First-principles data

1. K3BiO (space group Cm), interstitial H: r2SCAN+rVV10, against HSE06's band edges defect's donor level, below the conduction-band bottom 0.81 eV, defect's acceptor level, above the valence-band top 0.43 eV, defect's deepest level, from the nearer band edge 0.43 eV, formation energy of interstitial H⁺ at the valence-band top 0.58 eV
2. LaMgGe (space group P4/nmm), (111) surface: DFT-r2SCAN surface energy 0.81 J/m2
3. ScTiC2 (space group R-3m), (01-12) surface: DFT-r2SCAN (remark: on the ScTi side of (01−12), N next to Sc and Ti, H to Ti, at a higher saddle than the lowest, with the bond at 1.30 Å) transition-state energy for splitting NH3 in r2SCAN -0.8 eV
4. BiAl(BO3)2 (space group P-31c): DFT-r2SCAN volume 10.2 Å³/atom
5. CsCuZrSe$_{3}$ (space group Cmcm), elements: metals: r2SCAN+rVV10 (remark: another defect is cheaper) energy of the cheapest swap of two unlike atoms 2.14 eV
6. MgHfPt$_{5}$ (space group P4/mmm), (113) surface: DFT-r2SCAN surface energy 1.54 J/m2
7. BaLa2PdPt2 (space group P21/m): r2SCAN+rVV10 formation energy -1.00 eV/atom
8. KRh4Ga5 (space group P4/nmm): r2SCAN+rVV10 volume 19.2 Å³/atom
9. CaAuSb (space group F$\bar{4}$3m): DFT-r2SCAN volume 25.8 Å³/atom; vs observed: CaAuSb (P63/mmc): volume 23.85 Å³/atom (diffraction)
10. Cu$_{15}$Si$_{8}$O$_{24}$I (space group P1): B3LYP density 4.21 g/cm³
11. Ti$_{4}$Co$_{7}$Si$_{4}$ (space group C2/c): DFT-r2SCAN largest atomic moment 1.18 μB, magnetisation 0.32 T, size of the spin polarisation at Fermi level 100 %, lead of parallel spins over the best other order 31 meV per magnetic atom
12. Fe6Ge2P (space group P-62m), (10-10) surface: DFT-r2SCAN surface energy 1.54 J/m2
13. Ac$_{16}$Ga$_{8}$AsN$_{23}$ (space group P2): r2SCAN+rVV10 volume 17.4 Å³/atom
14. Ag3TaTe4 (space group P-43m): DFT-r2SCAN volume 33.5 Å³/atom
15. YBiFeCrO$_{6}$ (space group Pc): DFT-HSE06 net magnetic moment 0.20 μB/atom
16. Ti2W (space group P-3m1): DFT-r2SCAN net magnetic moment 0.00 μB/atom
17. CdGa2SiAs4 (space group I-42m): DFT-HSE06 calculated least direct gap 1.18 eV, calculated band gap with spin-orbit coupling 1.10 eV
18. Na6BiNb5F36 (space group P1), (001) surface: r2SCAN+rVV10 (remark: from the mean of two unlike faces) semilocal ionisation energy 11.01 eV, semilocal electron affinity 7.22 eV
19. TaNi2 (space group I4/mmm), (103) surface, no spin: DFT-PBEsol work function 4.69 eV
20. SrBe$_{3}$O$_{4}$ (space group P$\bar{6}$2c), ion: Cu, by: interstitial, directions: 1: HSE06 (on a learned potential's structures, which DFT didn't relax again where its forces were small, with any size correction from that potential's own relaxations, and in HSEsol's lattice) migration barrier for interstitial Cu along the easiest path, by HSE06 1.45 eV
21. GeH$_{2}$TeO$_{6}$ (space group P1): DFT-HSE06 calculated band gap 4.17 eV
22. MoFeGe (space group F$\bar{4}$3m): DFT-r2SCAN formation energy -0.05 eV/atom
23. AgPH$_{2}$S (space group P4$_{1}$): r2SCANh formation energy -0.11 eV/atom
24. MnP-type ZrTe (space group Pnma): r2SCAN+rVV10 volume 24.5 Å³/atom; vs observed: volume 24.20 Å³/atom (293 K, diffraction)